Calculated properties

DFT-PBEsol gives tetragonal ordered SrIn0.8Al0.2 (space group P4/mmm) an incompressibility of 33 GPa.
DFT (LDA) predicts that an isolated sheet of AlCl3 has a valence band maximum below the vacuum level of 8.13 eV.
DFT-PBEsol predicts that ScBa2BiO6 (space group P4/mmm) has a volume of 14.7 Å3/atom.
DFT-PBEsol gives hexagonal HfRhGe (space group P-62m) (8 GPa) a density of states within about 0.2 eV of the Fermi energy of 0.627 states/eV per atom.
PET-OMat-S (machine-learned potential) predicts that NaCl-type NaI has a volume of 34.9 Å3/atom. Measurements on NaI (Fm-3m) find a volume of 33.90 Å³/atom (diffraction).
MACE-MPA-0+D3(BJ) (machine-learned potential) gives chalcopyrite AgInS2 a volume of 24.4 Å3/atom. Experiment gives it a volume of 24.16 Å³/atom (diffraction).
DFT-PBEsol gives melilite-type Ba2CdGe2O7 a volume of 17.2 Å3/atom.
DFT-PBE predicts that monoclinic ordered Ta0.5Nb1.5CN (space group C2/m) has a shortest Nb–neighbor distance in the first coordination shell of 2.189 Å and a longest center-to-vertex distance in the Nb coordination polyhedron of 2.280 Å.
DFT (LDA) predicts that trigonal Ga2NP (space group P3m1) ((0001)-plane biaxial strain: -3%) has a density of states within about 0.2 eV of the Fermi energy of 0.099 states/eV per atom.
PBEsol+D3 predicts that rhombohedral ordered Mg0.5Zn0.5O (space group R-3m) has a softest optical mode frequency at q = 0 (negative if unstable) of 125.8 cm⁻¹.
DFT-PBEsol predicts that α-cristobalite SiO2 (space group P41212) (remark: doubtful) has a cell length c of 7.038 Å. Experiment gives it a = 4.97, c = 6.93 Å (low cristobalite).
rSCAN predicts that HfZrCr3N5 (space group Imm2) (on the lattice of HfZrTi3N5) has a density of states within about 0.2 eV of the Fermi energy of 0.256 states/eV per atom, a DOS spin polarization near EF of 9.97 % and a largest local magnetic moment (spin contribution) of 3.044 Bohr magnetons.
DFT-PBE predicts that Hf2SnSiO8 (space group I-4m2) (+3% biaxial strain in the (001) plane) has a softest optical mode frequency at q = 0 (negative if unstable) of 69.14 cm⁻¹, a mean clamped-ion dielectric constant of 4.311, a n∞ (orientational average) of 2.076 and a Δn (ne − no) of 0.153.
DFT-PBE predicts that cubic ordered Ba0.5Sr0.5CrO3 (space group Fm-3m) (remark: not the ground state; doubtful: it includes the strain energy of another functional's geometry) has a formation energy from the elements of -2.45 eV per atom.
DFT-r2SCAN predicts that KCuVN2 (space group P-4m2) (-1.5% biaxial strain in the (001) plane, other dimensions held) has a density of states within about 0.2 eV of the Fermi energy of 0.244 states/eV per atom.
GW (G0W0 from PBEsol) gives trigonal ordered Cd0.5Mg0.5Te (space group P3m1) a calculated min. direct gap of 2.185 eV.
PBE+U predicts that rhombohedral BaMn2V2O8 (space group R-3) has a unit-cell parameter a of 5.258 Å and a cell length c of 22.76 Å.
PBE+U predicts that orthorhombic KAlCrO4 (space group Imm2) has a formation energy from the elements of -2.50 eV per atom.
DFT-r2SCAN predicts that orthorhombic TiWO5 (space group Amm2) ((001)-plane biaxial strain: -1.2%) has a longest center-to-vertex distance in the O coordination polyhedron of 2.032 Å and a strain component in the direction normal to (001) of 0.882 %.
PET-OMat-S (machine-learned potential) gives Cu3Ge (space group P-6m2) (+0.75% biaxial strain in the (0001) plane) an E_strained − E_unstrained of 0.867 meV atom⁻¹ and a mean in-plane stress σ∥ (positive = tensile) of 1.390 GPa.
DFT-PBEsol predicts that gamma-Y2Si2O7 (space group P21/c) (-2.25% biaxial strain in the (001) plane) has a longest center-to-vertex distance in the O coordination polyhedron of 1.642 Å and a strain component in the direction normal to (001) of 2.368 %.
DFT-PBEsol gives cubic RuTi2 (space group Fm-3m) a calculated density of 6.248 g/cm^3, a mean NN distance of 2.571 Å, a unit-cell parameter a of 5.937 Å and a ⟨dNN⟩ (Ru site, 8-fold coordination) of 2.571 Å.
LAK gives rock-salt ScN (space group Fm-3m) (+1.2% biaxial strain in the (001) plane) a volume of 11.9 Å3/atom. Measurements on unstrained ScN (Fm-3m) find a volume of 10.94 Å³/atom (diffraction).
rev-vdW-DF2 gives orthorhombic GaInBN3 (space group Cmcm) a calculated density of 5.655 g/cm^3, a mean NN distance of 1.707 Å, a unit-cell parameter a of 3.001 Å, a b-axis length of 16.99 Å, a cell length c of 5.467 Å and a ⟨dNN⟩ (In site, 3-fold coordination) of 2.041 Å.